First-principles data

| Crystal | Space group | Case | Method | Remark | Result | measured |
|---|---|---|---|---|---|---|
| RbLiZrF$_6$ | P312 | - | DFT-HSE06 | - | mean atomic volume 17.6 Å3/atom | - |
| NaLiSeO$_4$ | F-43m | - | DFT-HSE06 | - | E$_{form}$ -1.31 eV/atom | - |
| MgPtPd$_2$ | P4/mmm | - | DFT-PBEsol | - | bulk modulus K 171 GPa | - |
| Ti$_4$MoWAl$_6$ | C2/m | - | PET-OMat-S (machine-learned potential) | - | lowest zone-centre optic mode frequency (negative when imaginary) 112.7 cm⁻¹ | - |
| MgZn$_4$Se$_2$Te$_3$ | I-4m2 | on the lattice of MgCd4Se2Te3 | DFT-HSE06 | - | computed E$_g$ 1.49 eV | - |
| Ti$_2$AlC | R3m | - | DFT-PBEsol | - | mean atomic volume 13.6 Å3/atom | - |
| Au2CdI4 | I-42m | - | DFT-HSE06 | - | computed E$_g$ 1.90 eV | - |
| SnPtS$_2$Se$_2$ | C2/m | +1.6% uniaxial strain along [001] | r²SCAN+D3(BJ) | without LO-TO splitting | highest phonon wavenumber at q = 0 (without LO–TO splitting) 322 cm⁻¹ | - |
| Sr3CaS2O2 | Cmmm | - | DFT-HSE06 | - | computed E$_g$ 3.45 eV | - |
| ordered MgTe$_{0.25}$Se$_{0.75}$ | Pm-3m | +2% biaxial strain in the (111) plane | mBEEF | - | elastic strain energy 6.981 meV per atom; mean in-plane normal stress in the tension-positive convention 2.558 GPa | - |
| HgZnSe2 | Cm | at 2 GPa | DFT-HSE06 | - | computed E$_g$ 1.01 eV | - |
| BiCuO4 | Cmmm | +0.5% biaxial strain in the (001) plane | PET-OMat-S (machine-learned potential) | - | lowest zone-centre optic mode frequency (negative when imaginary) 41.67 cm⁻¹ | - |
| LaIr2B2N | I4/mmm | - | DFT-r2SCAN | - | E$_{form}$ -1.05 eV/atom | - |
| Zr2Ga | I4/mmm | - | RPA@r²SCAN | - | E$_{form}$ -0.38 eV/atom | Zr2Ga (I4/mcm): formation enthalpy -160 kJ/mol (give or take 0.022, by direct synthesis calorimetry) |
| Sc4SnO8 | C2/m | - | B3LYP | - | computed min. direct gap 5.579 eV | - |
| CrB-type NbB | Cmcm | +1.6% biaxial strain in the (001) plane | DFT-r2SCAN | - | first-shell B bond distance (max.) 1.868 Å; ε$_⊥$ (normal to the (001) plane) -0.809 % | - |
| TiIrRuSn | I-4m2 | - | r²SCAN+rVV10 | - | density of electronic states g(E) within roughly 0.2 eV on either side of the Fermi level 0.294 states/eV per atom; Fermi velocity averaged over the Fermi surface 6.177 10⁵ m/s | - |
| Cd3BeS3Te | P3m1 | - | PET-OMAD-S (machine-learned potential) | - | bulk modulus K 56 GPa | - |
| ordered ZnS$_{0.8}$Te$_{0.2}$ | I-4m2 | - | DFT-r2SCAN | - | lowest zone-centre optic mode frequency (negative when imaginary) 52.11 cm⁻¹; mean electronic dielectric constant ε$_∞$ 5.978; isotropically averaged refractive index n(λ → ∞) 2.445 | - |
| Al3GaO6 | Pc | +2% uniaxial strain along [010] | LMBJ | - | computed min. direct gap 6.495 eV | Al3GaO6 (alloy, R-3c): band gap 7.88 eV (film, XPS energy-loss onset) |
| BiPS2I2 | Pm | on the lattice of BiPSe2I2 | r²SCAN+D3(BJ) | - | lowest zone-centre optic mode frequency (negative when imaginary) -257.3 cm⁻¹ | - |
| NaTaN$_2$ | R-3m | at 10 GPa | SCAN | - | mean atomic volume 11.1 Å3/atom | - |
| Cd$_2$GeTe$_4$ | I-4 | on the lattice of Hg2GeTe4 | SevenNet-l3i5 (machine-learned potential) | - | lowest zone-centre optic mode frequency (negative when imaginary) 43.69 cm⁻¹ | - |
| AgAlSeTe | I212121 | - | DFT-PBEsol | - | lowest zone-centre optic mode frequency (negative when imaginary) 24.39 cm⁻¹ | - |